First-principles data

With PBEsol, we obtain for KNaBaSn (F-43m) a bulk elastic modulus of 19 GPa.
With PBEsol, we obtain for LiBeZrAu (F-43m) (remark: doubtful) a mean electronic dielectric constant ε_∞ of 19.67 and an orientationally averaged refractive index in the long-wavelength limit of 4.436.
With PBEsol, we obtain for Ga2AlP2N (I-4m2) a frequency of the lowest Γ-point optical mode (negative values denote imaginary frequencies) of 107.4 cm⁻¹.
With r2SCAN, we obtain for InGa4Al3N8 (R3m) (remark: without LO-TO splitting) a top zone-centre optical mode of 827 cm⁻¹.
With PET-OMAD-S (machine-learned potential), we obtain for barium sulfite (P21/m) a shear modulus (VRH average) of 26.78 GPa, an E_VRH of 68.28 GPa, a Poisson's ratio ν_H in the Hill approximation of 0.275, a polycrystalline longitudinal sound velocity of 4.383 km s⁻¹, a shear sound speed (polycrystalline) of 2.441 km s⁻¹ and a Debye temperature Θ_D from the average sound velocity of 320.7 K.
Calculations on Ba2Ca2SiGeSe8 (Pm) with GAM yield a volume of 30.7 A^3/atom.
Calculations on Zr4C2AsSe (P-6m2) with r2SCAN+SOC yield an electronic density of states near the Fermi level (within about 0.2 eV) of 0.367 states/eV per atom.
Calculations on WNi3 (Pm-3n) with MS1 yield a volume of 11.7 A^3/atom.
With HSE06, we obtain for In4NP2Bi (P3m1) a formation energy from the elements of 0.08 eV per atom.
Calculations on Ca2SSe (P4/mmm) (-1.5% (001) biaxial strain) with PET-OMat-S+D3(BJ) (machine-learned potential) yield a volume of 23.3 A^3/atom.
With SevenNet-0 (machine-learned potential), we obtain for MgCdZn2O4 (P-42m) (remark: without LO-TO splitting) a top zone-centre optical mode of 493 cm⁻¹.
With LAK, we obtain for Zr2CuSn (P4/mmm) an electronic density of states near the Fermi level (within about 0.2 eV) of 0.786 states/eV per atom and a mean Fermi speed of 3.465 10⁵ m/s.
With PET-MAD-S 1.6+D3(BJ) (machine-learned potential), we obtain for KLiSnS2 (C2/m) (at 2 GPa) a volume of 23.4 A^3/atom.
Calculations on YInS2 (R3m) with LDA (VWN) yield a computed VBM–CBM gap of 0.85 eV.
Calculations on TiV2Si2C5 (P3m1) with PET-MAD-S 1.6 (machine-learned potential) (remark: without LO-TO splitting) yield a top zone-centre optical mode of 820 cm⁻¹.
Calculations on Hf2Ge (I4/mcm) (+1% axial strain along [110] at fixed cross-section) with HSE06 yield a frequency of the lowest Γ-point optical mode (negative values denote imaginary frequencies) of 75.55 cm⁻¹.
With r2SCAN, we obtain for MgIr2Ga (P4/mmm) (under biaxial strain of +1.5% in the (100) plane, other dimensions fixed) an electronic density of states near the Fermi level (within about 0.2 eV) of 0.261 states/eV per atom, a mean Fermi speed of 9.295 10⁵ m/s, a strain-induced change in total energy of 9.114 meV atom⁻¹ and an average in-plane normal stress (+ tensile, − compressive) of 6.674 GPa.
Calculations on CaCd2Zn2Se5 (R3m) with LDA yield a direction-averaged hole mass m_h (harmonic mean) of 0.251 m_0.
With PET-MAD-S 1.6 (machine-learned potential), we obtain for Au2HgGeTe4 (I-42m) (under uniaxial strain of +0.5% in the [100] direction) (remark: without LO-TO splitting) a top zone-centre optical mode of 201 cm⁻¹.
With OFR2, we obtain for MgZr2Sn (P4/mmm) an electronic density of states near the Fermi level (within about 0.2 eV) of 0.776 states/eV per atom and a mean Fermi speed of 4.168 10⁵ m/s.
Calculations on platinum(IV) sulfide (P63mc) with r2SCAN+D3(BJ) (remark: without LO-TO splitting) yield a top zone-centre optical mode of 348 cm⁻¹. Experimentally, PtS2 (P-3m1) has a highest zone-centre phonon of 343 cm⁻¹ (film, Raman).
Calculations on Mg6ZnO7 (I4/mmm) with PBEsol yield a frequency of the lowest Γ-point optical mode (negative values denote imaginary frequencies) of 109.9 cm⁻¹, an average κ_L at room temperature of 20.83 W/(m·K), a lattice contribution to the thermal conductivity normal to the c axis at room temperature of 24.71 W/(m·K), a lattice thermal conductivity κ_L along c at room temperature of 13.07 W/(m·K) and an average κ_L at room temperature (isotopically pure) of 21.95 W/(m·K).
Calculations on TaNb3As4P4 (P1) with HSE06 yield a NbAsP–TaAsP mixing energy (C2/m endmembers as reference) of -0.486 meV atom⁻¹.
With HSE06, we obtain for Zr2Ti3WC6 (P4/mmm) a volume of 11.0 A^3/atom.